DFT results

r²SCAN predicts that Cr2W2O9 [C2/c] has a mean atomic volume of 10.9 Å^3/atom.
r2SCAN+rVV10 predicts that BiSe6Si2 [No. 193] has a mean atomic volume of 26.4 Å^3/atom.
r2SCAN+rVV10 gives As3Au3CuNb [No. 12] a mean atomic volume of 17.2 Å^3/atom.
r²SCAN gives Mo2SiO5 [C2/m] (no spin) a mean atomic volume of 11.8 Å^3/atom.
r²SCAN predicts that FeNi3 [No. 194] has a mean atomic volume of 10.8 Å^3/atom. When FeNi3 (Pm-3m) is measured, the volume is 11.14 Å³/atom (diffraction).
r2SCAN+U predicts that F5GeV [No. 15] has a mean atomic volume of 14.1 Å^3/atom.
r²SCAN predicts that NbSbThZr [No. 63] has a mean atomic volume of 25.0 Å^3/atom.
r²SCAN gives Ti6IrCu [Fm-3m] (no spin) a mean atomic volume of 15.7 Å^3/atom.